[hybrid DFT (HSE06)] monoclinic gallium oxide, on the r2SCAN structure (remark: on the structure from r²SCAN, of the electrons alone, at long wavelengths): refractive index = 1.89, birefringence = 0.0363 [experiment: refractive index 1.93]
[DFT (PBE)] rocksalt sodium bromide (remark: of the electrons alone, at long wavelengths): refractive index = 1.68, birefringence = 0.000 [experiment: refractive index 1.642 (at 589 nm)]
[DFT (r2SCAN)] hexagonal LiBa4Ta3O12 (P63mc) (remark: of the electrons alone, at long wavelengths): refractive index = 2.08, birefringence = 0.0632
[PBE0] monoclinic Ba2ZnSi2O7 (C2/c) (remark: of the electrons alone, at long wavelengths): refractive index = 1.69, birefringence = 0.0228
[DFT (r2SCAN)] alpha-CsCl (Pm-3m) (remark: of the electrons alone, at long wavelengths): refractive index = 1.64, birefringence = 0.000 [experiment: refractive index 1.619 (extrapolated to infinite wavelength, coordination number 8)]
[DFT (PBE)] cubic germanium telluride (remark: of the electrons alone, at long wavelengths): refractive index = 8.74, birefringence = 0.000 [experiment: GeTe (R3m): refractive index 6 (polycrystal, 298 K, zero-frequency limit, electronic part only)]
[r2SCAN with independent particles and r2SCAN's gap, at 589 nm] cubic SrF2 (Fm-3m), on the r2SCAN structure: refractive index = 1.50, birefringence = 0.000 [experiment: refractive index 1.433 (at 1050 nm)]
[hybrid DFT (HSE06)] rocksalt potassium bromide (Fm-3m) (remark: of the electrons alone, at long wavelengths): refractive index = 1.55, birefringence = 0.000 [experiment: refractive index 1.56 (at 587.6 nm, 295 K)]